Computed values

ordered SrAg$_{2}$Sn$_{0.5}$Ge$_{1.5}$ in C222, No. 21, Li substituting for Ag (site 1 of 3), 1 in every 12 substituted
functional: r2SCAN
density of states within about 0.4 eV of the Fermi level: 0.404 states/eV per atom

Ca$_{5}$InSi$_{2}$ in Fmmm, No. 69, neutral native Si interstitial, 32 atoms per supercell
functional: PBEsol
density of states within about 0.4 eV of the Fermi level: 0.564 states/eV per atom

Y$_{4}$Ag in I4/m, No. 87, Au substituting for Ag, 1 in every 5 substituted
functional: r2SCAN+SOC
density of states within about 0.4 eV of the Fermi level: 1.247 states/eV per atom

AgCu$_{2}$O$_{4}$ in C2/c, No. 15, Zn substituting for Cu, 1 in every 8 substituted
functional: HSE06
density of states within about 0.4 eV of the Fermi level: 0.182 states/eV per atom

Sr$_{2}$AuGe$_{3}$ in Fmmm, No. 69, Zn substituting for Ge (site 2 of 2), 1 in every 12 substituted
functional: r2SCAN+SOC
density of states within about 0.4 eV of the Fermi level: 0.292 states/eV per atom

TaMo$_{4}$S$_{6}$Se$_{4}$ in Cm, No. 8, Bi substituting for Se (site 2 of 4), 1 in every 8 substituted
functional: r2SCAN
density of states within about 0.4 eV of the Fermi level: 0.309 states/eV per atom

Mn2Fe2Ni in Cm
functional: HISS
density of states within about 0.4 eV of the Fermi level: 0.625 states/eV per atom

Mo$_{5}$Ge$_{3}$ in C2/c, No. 15, Re substituting for Mo (6-fold site), 1 in every 20 substituted
functional: HSE06
remark: doubtful: the cell isn't fully relaxed
density of states within about 0.4 eV of the Fermi level: 0.518 states/eV per atom

Mg$_{3}$Y$_{3}$AuCu$_{2}$ in P31m, No. 157, neutral Cu vacancy, 27 atoms per supercell
functional: r2SCAN+D3(BJ)
density of states within about 0.4 eV of the Fermi level: 0.768 states/eV per atom

Ir$_{3}$PtGe$_{4}$ in Pm, No. 6, neutral Ir vacancy (site 1 of 3), 32 atoms per supercell
functional: HSE06
density of states within about 0.4 eV of the Fermi level: 0.236 states/eV per atom

tetragonal yttrium disilicide
functional: r2SCAN-L
density of states within about 0.4 eV of the Fermi level: 0.418 states/eV per atom

triiron silicide (Fe$_{3}$Si) in Fm$\bar{3}$m, No. 225
functional: r2SCAN+rVV10
density of states within about 0.4 eV of the Fermi level: 0.724 states/eV per atom
spin polarisation near the Fermi level: -40.31 %
largest spin moment on one atom: 2.650 μB
experiment: ordered moment 1.35 μB (DO3 ordered, for Fe, polarized neutron diffraction)